Simulation summary

Q: What does PBEsol give for tetragonal La2Sc2BiSb (space group I4mm, no. 107)?
A: The atomic volume is 28.3 Å³/atom.

Task: estimate the r²SCAN result for a (110)-oriented tetragonal RuPt5 surface (space group P4/mmm, no. 123) (5.8 Å thick).
Answer: mean nearest-neighbor separation 2.685 Å, film thickness measured between the outermost atomic centers 3.831 Å and shortest nearest-neighbor distance 2.622 Å

Task: estimate the r²SCAN result for a neutral vacancy on the Pt sublattice (V_Pt) (site 3 of 4) in tetragonal ScFe2Pt9 (space group P4/mmm, no. 123) (24-atom supercell, referenced to the pure elements) (remark: not the ground state).
Answer: E_form 1.75 eV

Q: What does PBEsol give for orthorhombic MgPt2Ga (space group Fmmm, no. 69)?
A: The density of states within about 0.4 eV of the Fermi energy is 0.236 states/eV per atom, the shear modulus (VRH average) is 70.61 GPa, the Hill-averaged Young's modulus is 186.4 GPa, the Poisson's ratio (Voigt–Reuss–Hill average) is 0.320, the isotropic aggregate VP is 4.431 km s⁻¹ and the transverse elastic wave velocity in the polycrystal is 2.279 km s⁻¹.

Q: What does r²SCAN give for a neutral vacancy on the C sublattice (v_C) (next to 1 V and 5 Zr) in monoclinic Zr3V2C5 (space group C2/m, no. 12) (30-atom supercell, referenced to the pure elements)?
A: The E_form is 0.51 eV.

Q: What does PBEsol give for a (001) film of Na2TiO3 (about 8 Å thick, with Ag for the outermost Na)?
A: The VBM depth below vacuum is 6.17 eV.

Q: What does MN15-L give for Cd substituting for Ag in NaAgC2N2 (space group R-3m) (1 in 4)?
A: The computed energy of the lowest unoccupied state relative to the highest occupied state is 0.000 eV.

Q: What does vdW-DF-C09 give for rhombohedral ordered Mg0.8Cd0.2Te (space group R3m, no. 160)?
A: The computed lowest direct bandgap is 1.763 eV.

Task: estimate the r²SCAN result for Mo substituting for Ru in Ru2ZnO6 (space group P42/mnm) (1 in 8).
Answer: a 4.561 Å, c-axis lattice parameter 9.140 Å, average nearest-neighbor distance at the 6-coordinate dopant site 1.913 Å and change in average atomic volume 0.878 %

Task: estimate the r²SCAN result for a slab cut parallel to the (010) plane of CaMg2Cu2 (film thickness ~9 Å, plane indexed on the ordered lattice) (remark: doubtful).
Answer: density of states within about 0.2 eV of the Fermi energy 0.519 states/eV per atom

Q: What does r²SCAN give for Cl substituting for C in MgHf2C (space group R3m) (1 in 7)?
A: The ΔE_sub is 1.76 eV.

Q: What does EAM (force field) give for the (100) surface of MoPt3 (space group I4/mmm) (7.7 Å film)?
A: The surface energy γ is 2.18 J m-2.

Task: estimate the PBEsol result for Si at the Al position (Si_Al) in rhombohedral Mo3Co3Al2 (space group R32, no. 155) (1/8 substitution).
Answer: density of states within about 0.4 eV of the Fermi energy 0.897 states/eV per atom

Q: What does HSE06 give for hexagonal Sc2PdGa3 (space group P63/mmc, no. 194) (remark: doubtful: it includes the strain energy of another functional's geometry)?
A: The E_form is -0.78 eV atom⁻¹.

Task: estimate the mTASK result for a (010)-oriented orthorhombic TiBi2 surface (space group Fddd, no. 70) (10.1 Å thick).
Answer: density of states within about 0.2 eV of the Fermi energy 0.542 states/eV per atom

Q: What does r²SCAN give for CaCu5-type YFe5?
A: The a is 5.135 Å and the c-axis lattice parameter is 3.928 Å.
Measurements on it find a = 4.87, c = 4.06 Å (diffraction).

Task: estimate the HSE06 result for a neutral vacancy on the Li sublattice (V_Li) in elpasolite-type K2LiFeF6 (40-atom simulation cell).
Answer: computed widest band gap in the vicinity of the Fermi level 3.699 eV, computed energy of the lowest unoccupied state relative to the highest occupied state 0.000 eV, total spin magnetic moment of the cell 19 Bohr magnetons and maximum local spin moment 4.335 Bohr magnetons

Q: What does LDA give for Cu substituting for Pt (next to 12 Pt) in MgPt7 (space group Fm-3m) (1 in 28)?
A: The density of states within about 0.4 eV of the Fermi energy is 1.010 states/eV per atom.

Task: estimate the HSE06 result for Fe at the Pt position (Fe_Pt) in MnP-type platinum silicide (1/16 substitution).
Answer: density of states within about 0.4 eV of the Fermi energy 0.195 states/eV per atom

Q: What does PBEsol give for H at the O position (H_O) (site 3 of 4) in orthorhombic SrLaTi2O6 (space group Pmn21, no. 31) (1/24 substitution)?
A: The ΔE_sub is 5.07 eV.

Task: estimate the rev-vdW-DF2 result for a neutral vacancy on the Ag sublattice (V_Ag) in monoclinic Ca2AgGa5 (space group P21/m, no. 11) (32-atom supercell, referenced to the pure elements) (remark: doubtful: it includes the strain energy of another functional's geometry).
Answer: E_form 0.60 eV

Q: What does HSE06 give for orthorhombic InGaPAs (space group Pmm2, no. 25)?
A: The E_form is -0.39 eV atom⁻¹.

Task: estimate the PET-OMAD-S (machine-learned potential) result for a neutral He interstitial (He_i) in tetragonal TiNi2Al5 (space group I4/mmm, no. 139) (32-atom supercell, referenced to the pure elements).
Answer: E_form 4.48 eV

Q: What does MACE-MPA-0 (machine-learned potential) give for HfTaVC2 (space group R3m)?
A: The bulk modulus B0 is 221 GPa.

Q: What does BEEF-vdW give for a slab cut parallel to the (11-20) plane of PdAuCuSn2 (around 9 Å in thickness, indices relative to the ordered structure's axes, outermost Sn exchanged for In)?
A: The density of states within about 0.2 eV of the Fermi energy is 0.409 states/eV per atom.

Q: What does PET-OMat-S (machine-learned potential) give for the (001) surface of CaPb4S5 (space group Immm) (10.4 Å film)?
A: The surface energy γ is 0.52 J m-2.

Q: What does HSE06 give for a neutral N vacancy (next to 2 In and 4 Sc) in YSc4In3N8 (space group C2/m) (32-atom cell, from the pure elements) (remark: doubtful: it includes the strain energy of another functional's geometry)?
A: The E_form is 3.00 eV.

Q: What does LDA give for tetragonal GeC3 (space group P-4m2, no. 115)?
A: The computed Eg is 1.51 eV.

Task: estimate the HSE06 result for orthorhombic HfTi2SiO8 (space group Cmm2, no. 35).
Answer: computed widest band gap in the vicinity of the Fermi level 3.410 eV and computed energy of the lowest unoccupied state relative to the highest occupied state 3.410 eV

Q: What does OFR2 give for a neutral O interstitial (O_i) in monoclinic Tl4ZrTe4 (space group C2/m, no. 12) (27-atom supercell, referenced to the pure elements) (remark: doubtful: it includes the strain energy of another functional's geometry)?
A: The E_form is -2.09 eV.

Task: estimate the HSEsol result for a (110)-oriented cubic IrRhZnSn surface (space group F-43m, no. 216) (8.8 Å thick) (remark: doubtful: it includes the strain energy of another functional's geometry).
Answer: surface energy γ 1.58 J m-2

Task: estimate the PBEsol result for C substituting for N in InGaNAs (space group Pmc21) (1 in 8).
Answer: ΔE_sub 2.28 eV